* GeCuPF (P4/mmm): DFT-PBE (remark: without LO-TO splitting) highest-frequency Γ mode without LO–TO splitting 400 cm⁻¹
* Sn$_2$Si$_6$CGe$_7$ (P3m1): PET-OMat-S (machine-learned potential) (remark: without LO-TO splitting) highest-frequency Γ mode without LO–TO splitting 695 cm⁻¹
* NaTl-type LiZn (Fd-3m): MACE-MPA-0 (machine-learned potential) (remark: without LO-TO splitting) highest-frequency Γ mode without LO–TO splitting 386 cm⁻¹
* CuTe, sheet: DFT-PBEsol (remark: without LO-TO splitting) highest-frequency Γ mode without LO–TO splitting 230 cm⁻¹
* TiMoN2 (P-6m2), at 3 GPa: PET-OMat-S (machine-learned potential) (remark: without LO-TO splitting) highest-frequency Γ mode without LO–TO splitting 632 cm⁻¹
* SnPb$_2$C$_3$ (Imm2): PET-MAD-S 1.6 (machine-learned potential) (remark: without LO-TO splitting) highest-frequency Γ mode without LO–TO splitting 585 cm⁻¹
* NaCl-type ZnTe: PET-OMat-S (machine-learned potential) (remark: without LO-TO splitting) highest-frequency Γ mode without LO–TO splitting 42 cm⁻¹ [measured: ZnTe (F-43m): highest zone-centre phonon 176.8 cm⁻¹ (inelastic neutron scattering at room temperature)]
* fluorite-type CoSi$_2$: PET-OMat-S (machine-learned potential) (remark: without LO-TO splitting) highest-frequency Γ mode without LO–TO splitting 342 cm⁻¹
* CeCuSnH (P$\bar{3}$m1): DFT-PBE (remark: without LO-TO splitting) highest-frequency Γ mode without LO–TO splitting 1191 cm⁻¹
* ordered WS$_{1.5}$Se$_{0.5}$ (P$\bar{3}$m1), ε$_{biax}$ = +1.2% in the (0001) plane: PBE+D3(BJ) (remark: without LO-TO splitting) highest-frequency Γ mode without LO–TO splitting 427 cm⁻¹
* NiCu$_7$ (Cmmm): GFN1-xTB (tight binding) (remark: without LO-TO splitting) highest-frequency Γ mode without LO–TO splitting 159 cm⁻¹
* tetragonal SiS2 (I-42d): DFT-PBE (remark: without LO-TO splitting) highest-frequency Γ mode without LO–TO splitting 526 cm⁻¹ [measured: SiS2 (bulk chain structure of edge-sharing tetrahedra, Ibam): highest zone-centre phonon 630 cm⁻¹ (Raman)]
* MnFe (P4/mmm), ε$_{biax}$ = -4.5% in the (100) plane: DFT-PBEsol (remark: doubtful; without LO-TO splitting) highest-frequency Γ mode without LO–TO splitting 254 cm⁻¹
* NiSi2 (Fm-3m), +2.4% biaxial strain in the (001) plane: DFT (LDA) (remark: without LO-TO splitting) highest-frequency Γ mode without LO–TO splitting 370 cm⁻¹
* Co$_3$Fe (Pm$\bar{3}$m), using the Pt$_3$Fe cell parameters: PET-OMat-S (machine-learned potential) (remark: without LO-TO splitting) highest-frequency Γ mode without LO–TO splitting 101 cm⁻¹
* PbGeP$_2$ (P3m1): PBE+D3(BJ) (remark: without LO-TO splitting) highest-frequency Γ mode without LO–TO splitting 405 cm⁻¹
* IrO2 (P42/mnm), +1% uniaxial strain along [001]: DFT (LDA) (remark: without LO-TO splitting) highest-frequency Γ mode without LO–TO splitting 790 cm⁻¹ [measured: unstrained IrO2 (rutile, P42/mnm): highest zone-centre phonon 752 cm⁻¹ (Raman scattering)]
* α-B: DFT-PBEsol (remark: without LO-TO splitting) highest-frequency Γ mode without LO–TO splitting 1185 cm⁻¹
* TiNiSi$_4$ (R$\bar{3}$m): DFT-PBEsol (remark: without LO-TO splitting) highest-frequency Γ mode without LO–TO splitting 418 cm⁻¹
* ScCu$_2$ (I4/mmm), ε$_{biax}$ = -0.8% in the (001) plane: DFT-PBE (remark: without LO-TO splitting) highest-frequency Γ mode without LO–TO splitting 251 cm⁻¹
* AuCdIn8 (C222): PET-OMat-S (machine-learned potential) (remark: without LO-TO splitting) highest-frequency Γ mode without LO–TO splitting 122 cm⁻¹
* VAlB$_4$ (Pmmm), using the TaAlB$_4$ cell parameters: MACE-MPA-0 (machine-learned potential) (remark: without LO-TO splitting) highest-frequency Γ mode without LO–TO splitting 765 cm⁻¹
* ordered Si$_{0.5}$Ge$_{0.5}$ (P$\bar{3}$m1): DFT-PBE (remark: without LO-TO splitting) highest-frequency Γ mode without LO–TO splitting 471 cm⁻¹ [measured: Si0.5Ge0.5 (diamond-type random alloy, Fd-3m): highest zone-centre phonon 490 cm⁻¹ (film, 300 K, Raman scattering)]
* Al4PAs3 (P3m1): DFT (LDA) (remark: without LO-TO splitting) highest-frequency Γ mode without LO–TO splitting 437 cm⁻¹